With LDA, we obtain for the (100) surface plane of HZO (HfZrO4) in Cmmm, no. 65 (10.3 Å slab) an ionization potential (IP) of 7.3 eV.
Calculations on MgZn2S3(010) surface in Cm, no. 8 (5.7 Å slab) with PBE yield an ionization potential (IP) of 5.7 eV.
When SiO2 (amorphous) is measured, the ionisation energy is 9.4 eV. With PBEsol, we obtain for the (0001) surface plane of low quartz (silica) (7.4 Å slab) an ionization potential (IP) of 8.5 eV.
As measured, Bi2Te3 (R-3m) has an ionisation energy of 5.3 eV (photoemission threshold). With LDA, we obtain for a sheet of rhombohedral bismuth telluride in R-3m, no. 166 (1 monolayer) an ionization potential (IP) of 5.4 eV.
With PBE, we obtain for PtSeTe(11-20) surface in P3m1, no. 156 (3.9 Å slab) an ionization potential (IP) of 4.7 eV.
With PBE, we obtain for the (010) surface of Y2O3 in Pccn (18.2 Å film) an ionization potential (IP) of 3.9 eV.
In the lab, GeS (orthorhombic (GeS-type, Pnma)) shows an ionisation energy of 5.7 eV (photoemission). Calculations on a sheet of orthorhombic GeS in Pnma (2 layers) with LDA yield an ionization potential (IP) of 5.1 eV.
With LDA, we obtain for a sheet of AgP2BiSe6 (remark: doubtful) an ionization potential (IP) of 6.0 eV.
As measured, MgO (Fm-3m) has an ionisation energy of 9.1 eV (UPS). Calculations on the (110) surface plane of magnesium oxide (MgO) (10.5 Å slab) with r2SCAN yield an ionization potential (IP) of 4.9 eV.
With LDA, we obtain for orthorhombic magnesium metasilicate perovskite(001) surface (4.7 Å slab) an ionization potential (IP) of 6.3 eV.
Calculations on the (110) surface of LiSi2N3 in Cmc21 (13.8 Å film) with revTPSS yield an ionization potential (IP) of 5.4 eV.
Calculations on the (001) surface plane of yttrium niobate (YNbO4) in P2/c, no. 13 (10.5 Å slab) with PBEsol yield an ionization potential (IP) of 7.2 eV.
With r2SCAN, we obtain for Al2CS(11-20) surface in R3m, no. 160 (3.5 Å slab) an ionization potential (IP) of 5.0 eV.
With PBEsol, we obtain for GaAl2Sb3(11-20) surface in P3m1, no. 156 (4.4 Å slab) an ionization potential (IP) of 4.9 eV.
Calculations on InAlPSb(11-20) surface in R3m, no. 160 (4.3 Å slab) with PW91 yield an ionization potential (IP) of 5.2 eV.
With HSE06@PBE, we obtain for a sheet of LiO4I in I41/a (2 layers) an ionization potential (IP) of 9.7 eV.
Calculations on a sheet of Pt4Tl2Bi3I3 in Cm, no. 8 (1 monolayer) with HSE06 (remark: doubtful) yield an ionization potential (IP) of 5.3 eV.
With LDA, we obtain for a Cd atom occupying an Al lattice site (Cd_Al) (next to 1 Al and 3 S) in a sheet of Al2SeS (7.14% Cd substitution) (remark: doubtful) an ionization potential (IP) of 5.8 eV.
With PW91, we obtain for zinc blende aluminum phosphide(110) surface in F-43m, no. 216 (9.7 Å slab) an ionization potential (IP) of 5.8 eV.
With TPSS, we obtain for the (010) surface plane of germanium diselenide (GeSe2) in Fdd2, no. 43 (21.6 Å slab) an ionization potential (IP) of 5.9 eV.
With LDA, we obtain for SnSiO4(110) surface in I4_1/amd, no. 141 (7.0 Å slab) an ionization potential (IP) of 8.2 eV.
With r²SCAN+D3(BJ), we obtain for a sheet of ZnPS3 in C2/m, no. 12 (N = 2 layers) an ionization potential (IP) of 6.3 eV.
As measured, GeSe (orthorhombic (GeS-type, Pnma)) has an ionisation energy of 5.47 eV (photoemission). Calculations on a sheet of α-germanium selenide (1 monolayer) with optB86b-vdW yield an ionization potential (IP) of 4.6 eV.
With PBE, we obtain for AlBN2(11-20) surface in R3m, no. 160 (4.3 Å slab) an ionization potential (IP) of 4.8 eV.
With PBEsol, we obtain for Al2B3N5(100) surface in C2, no. 5 (12.5 Å slab) an ionization potential (IP) of 5.7 eV.
Calculations on a sheet of MnBi2Te4 in R-3m, no. 166 (N = 2 layers) with LDA yield an ionization potential (IP) of 4.8 eV.
Calculations on thortveitite-type yttrium disilicate(110) surface (16.1 Å slab) with HSE06@PBE yield an ionization potential (IP) of 7.7 eV.
Calculations on a (0001) film of alumina (Al2O3) (t ≈ 9 Å, outermost Al atoms replaced with Sc) with SCAN yield an ionization potential (IP) of 3.0 eV.
With PBE, we obtain for the (11-20) surface of wurtzite InN in P63mc (7.1 Å film) an ionization potential (IP) of 5.4 eV.
With revPBE, we obtain for the (11-20) surface of BaSrF4 in R-3m (8.6 Å film) an ionization potential (IP) of 6.3 eV.
With r²SCAN+D3(BJ)-ATM, we obtain for 2H-GaCuO2(10-10) surface in P6_3/mmc, no. 194 (10.5 Å slab) an ionization potential (IP) of 5.0 eV.
With PBEsol, we obtain for Ga5As2Sb3(11-20) surface in R3m, no. 160 (6.3 Å slab) an ionization potential (IP) of 4.8 eV.